Crystal  Space group  Case  Functional  Remark  Theoretical band gap [eV]  experiment
TaVAu$_6$  Cmmm, No. 65  -  HSE06 hybrid DFT  -  0.00  -
Ag2Ru5  I4/mmm  -  r2SCAN meta-GGA  -  0.00  -
Sr$_2$RuGa  R3m, No. 160  biaxial ε$_∥$ = -1.5%, (0001) plane  HSE06 hybrid DFT  -  0.00  -
MgLa$_2$Y  P4mm, No. 99  (001) biaxial strain, ε$_∥$ = +1.6%, ε$_⊥$ = 0  HSE06 hybrid DFT  -  0.00  -
SiS$_2$  Pna2$_1$, No. 33  -  CAM-B3LYP  -  7.22  -
Pb$_5$SSe$_2$Te$_2$  R3m, No. 160  -  HSE12s  -  0.79  -
MgCuPtZn3  Amm2  -  HSE06 hybrid DFT  -  0.00  -
PdCu$_2$  Fd-3m, No. 227  -  MS2  -  0.00  -
SnHgTeSe  Cm, No. 8  -  B1WC  -  0.92  -
orthorhombic CsPbBr$_3$  -  -2.4% strain applied along the [100] axis  GGA-PBEsol  -  2.69  -
AcKSe2  R-3m  -2% biaxial strain in the (0001) plane  GGA-PBEsol  -  2.26  -
TiVW  P3m1, No. 156  -  TM  -  0.00  -
K$_2$CdSiO$_4$  I-4, No. 82  -  GW (G0W0 from HSE06)  -  5.52  -
kesterite Cu$_2$NiGeS$_4$  -  -  r2SCAN meta-GGA  -  0.00  Cu2NiGeS4 (I-4): band gap 1.8 eV (film)
MgZn$_4$SSe$_4$  I-4m2, No. 119  +2% strain applied along the [001] axis  r2SCAN+D4  -  2.21  -
Mg$_2$Rh  I4/mcm, No. 140  -  HSE06 hybrid DFT  -  0.00  -
TiSi$_2$C$_3$  P3m1, No. 156  -3% strain applied along the [0001] axis  B3PW91  -  2.55  -
CdBe$_2$S$_2$Se  Imm2, No. 44  +1.6% strain applied along the [100] axis  HSE06 hybrid DFT  -  2.82  -
In$_2$S  Cmcm, No. 63  -  r2SCAN meta-GGA  -  0.00  -
Ga2O3  Pbcn  -  DSH  -  5.41  Ga2O3 (β, C2/m): band gap 4.6 eV
LuAuSi  P6$_3$/mmc, No. 194  lattice fixed to that of LaAuSi  GGA-PBEsol  -  0.00  -
Fr2NbOF5  I4mm  -4.5% uniaxial strain along [100]  DD-r2SCANH  -  9.15  -
AlN  -  biaxial ε$_∥$ = -0.75%, (11-20) plane  DFT-LDA  -  4.46  unstrained AlN (wurtzite, P63mc): band gap 6.28 eV (300 K)
Ag$_2$HgSiSe$_4$  I-42m, No. 121  sheared by +4.5% between the [110] and [001] axes  HISS  -  1.32  -
ordered In$_{0.25}$Ga$_{0.5}$Al$_{0.25}$  P4/mmm, No. 123  -  HSE06 hybrid DFT  doubtful: it relaxed to a cell whose proportions differ from the given one's by over 8%  0.00  -
Ba$_3$PdO$_4$  I4/mmm, No. 139  -  evGW0@r2SCAN  -  3.34  -
Al$_3$B$_2$As$_5$  R3m, No. 160  -  M06-SX  -  1.40  -
ordered Cd$_{0.25}$Hg$_{0.75}$Se  P-43m, No. 215  -  B1WC  doubtful: the run may have ended in a false, metastable or unconverged electronic or spin state  0.44  -
Ti$_2$Ga  P-62m, No. 189  -  HSEsol  -  0.00  -
spinel CdGa$_2$O$_4$  Fd-3m, No. 227  -  HSE03  -  3.17  band gap 3.5 eV (powder, diffuse reflectance)
KHI$_2$  I4/mcm, No. 140  (001) biaxial strain, ε$_∥$ = +3%, ε$_⊥$ = 0  vdW-DF3-opt1  -  3.72  -
CsRbGeCl$_4$  I4mm, No. 107  +2% strain applied along the [110] axis  DFT-LDA  -  1.15  -